r²SCAN gives Np1 O1 Sb1 [P4/nmm, no. 129] a ρ of 9.51 g/cm³, an E_hull (compound itself excluded from the hull) of 15 meV atom⁻¹, an atomisation energy per atom of 5.43 eV per atom and a density of states at the Fermi level of 0.17 per eV per atom.

r2SCAN+rVV10 gives Ca4Y6Pt7Si3 [Amm2] a net magnetization of 0.0 μB per atom.

r2SCAN+rVV10 gives Ac1 Ca1 I5 [P2/m, no. 10] a net magnetization of 0.0 μB per atom.

r²SCAN gives Cl3 Hg3 P1 [P-3m1, no. 164] a ΔEf of -0.6 eV per atom.

HSE06 gives B2 Nb1 O6 Rb1 [Pmn2_1, no. 31] a calculated Eg (direct) of 5.08 eV.

optB86b-vdW gives F3 Sn1 Tl1 [R-3, no. 148] a net magnetization of 0.0 μB per atom.

r²SCAN predicts that Ba3La4O9 [P-3m1] has a ΔEf of -3.3 eV per atom.

r²SCAN gives Cl6 Ga1 Rh1 [R-3, no. 148] (non-spin-polarized) a calculated band gap of 1.3 eV.

r2SCAN+rVV10 predicts that V_Cl^0 in Cl4 In1 Tl3 [Im-3m, no. 229] has a total magnetic moment change ΔM upon vacancy formation of 0.00 Bohr magnetons.

r²SCAN gives the Rh3 Th7 (0001) surface [P6_3mc, no. 186] a specific surface energy of 1.2 J m-2.

PBEsol ΔSCF, scaled to measurement predicts that yttrium sulfide fluoride [P2_13, no. 198] has an estimated energy of the first Ce³⁺ 4f–5d absorption band of 3.50 eV.

r²SCAN predicts that Ge in Si(001) under −1% strain exposed to Te at Δμ_Te = −0.65 eV has a surface energy per unit area of 0.805 J m-2, an average surface stress σs of -1.35 N/m, a separation from the nearest phase boundary of 0.59 eV and a seg. energy of -0.00676 eV.

HSE06 gives K1 La1 Se2 [R-3m, no. 166] a calculated band gap of 3.0 eV.

r2SCAN+rVV10 predicts that F2 S2 Zn3 [C2, no. 5] has a V/N of 16 Å³/atom.

r²SCAN gives Au1 Cu1 Sn1 Zr1 [P6_3mc, no. 186] a V/N of 19 Å³/atom.

r2SCAN+rVV10 predicts that As2 Ba1 Ni1 Ru1 [P4/nmm, no. 129] has a ρ of 7.23 g/cm³, an E_hull (compound itself excluded from the hull) of 6 meV atom⁻¹, an atomisation energy per atom of 4.77 eV per atom and a density of states at the Fermi level of 0.65 per eV per atom.

r2SCAN+rVV10 predicts that LuTe2 [P-3m1] has a V/N of 33 Å³/atom.

r²SCAN gives YHgP3O9 [P-6c2] an ε∞ (r2SCAN) of 2.58.

VASP (PBEsol with hybrid band edges) predicts that GaSb, doped with 10^20.1 cm⁻³ Zn, grown at 400 °C with anion share 0.7 has a log10 of the hole concentration in cm⁻³ of 20.10, a decimal logarithm of the solubility in atoms per cubic centimetre of 20.07 and a chemical potential excess over saturation of 0.0156 eV.

r2SCAN with core polarisation gives diamond NV⁻ (3 side Si atoms, strain ε = (+2, +2, 0)%, ¹³C abundance 0.5%, ²⁹Si abundance 10%) an A_iso(¹³C, C1) of 155 MHz.

Quantum ESPRESSO (PBE, charged gate) predicts that Cl|Si5|NC at +1% strain with 24.5×10¹² holes per cm² has a bandgap Stark shift of -56 meV.

r²SCAN gives the H1 Li1 Pd1 (100) surface [P4/mmm, no. 123] a specific surface energy of 1.0 J m-2.

HSE06 predicts that fourfold vacancy beside Y in HfO2 at Δμ(O) = −4.5 eV has a relaxation energy E_rel of the first electron of 1.24 eV and a vertical excitation energy of the first trapped electron to the conduction band edge of 3.54 eV.

r²SCAN gives baddeleyite-type niobium(V) oxynitride [P2_1/c, no. 14] a ρ of 6.35 g/cm³, an E_hull (compound itself excluded from the hull) of -71 meV atom⁻¹ and an atomisation energy per atom of 6.68 eV per atom.

r²SCAN gives the (01-18) surface of OsPt3B [R-3m] a workfunction of 5.6 eV.

r²SCAN predicts that monoclinic lanthanum orthoborate has a net magnetization of 0.0 μB per atom.

r²SCAN predicts that Cs1 O3 Pa1 [C2/m, no. 12] has a net magnetization of 0.0 μB per atom.

r²SCAN gives KCu5S3 [P4/nbm] a ρ of 5.21 g/cm³, an E_hull (compound itself excluded from the hull) of 62 meV atom⁻¹ and an atomisation energy per atom of 3.65 eV per atom.

r2SCAN+rVV10 gives the (11-23) surface of Po [Pm-3m] a specific surface energy of 0.4 J m-2.

r2SCAN+rVV10 predicts that KLaCdTe3 [R3m] has a V/N of 37 Å³/atom.

r²SCAN gives K1 S2 Y1 [R-3m, no. 166] a V/N of 26 Å³/atom. In the lab, it shows a volume of 25.54 Å³/atom (293 K, diffraction).

VASP (PBEsol with hybrid band edges) gives beryllium-doped GaAs with a dopant concentration of 10^20.55 cm⁻³, annealed at 550 °C after growth at 950 °C, an anion share of 0.4 and a hydrogen partial pressure of 10^−1 bar a log10 of the hole concentration in cm⁻³ of 20.19, an acceptor level measured from the valence-band edge of 0.0202 eV and a chemical potential excess over saturation of 0.103 eV.